Ti2V2Mn [I4/mmm] / PBEsol / volume per atom: 14 Å³ per atom
BaAsO3 [Fm-3m] / PBEsol / volume per atom: 13 Å³ per atom
anatase HfO2 / r2SCAN-L / volume per atom: 14 Å³ per atom [measured: HfO2 (P21/c): volume = 11.53 Å³/atom (diffraction)]
Nb6C2N [P312] / MACE-MPA-0 (machine-learned potential) / volume per atom: 14 Å³ per atom
BiCa2OSbSr2 [I4mm, #107], +2% uniaxial strain along [001] / BLYP / volume per atom: 30 Å³ per atom
C4NbTa2Ti [Pmm2, #25] / HISS / volume per atom: 11 Å³ per atom
Ga5N4Sb [I-4m2, #119] / r²SCAN / volume per atom: 14 Å³ per atom
Co2MnPd [P4mm, #99], at 9 GPa / PET-OMat-S (machine-learned potential) / volume per atom: 12 Å³ per atom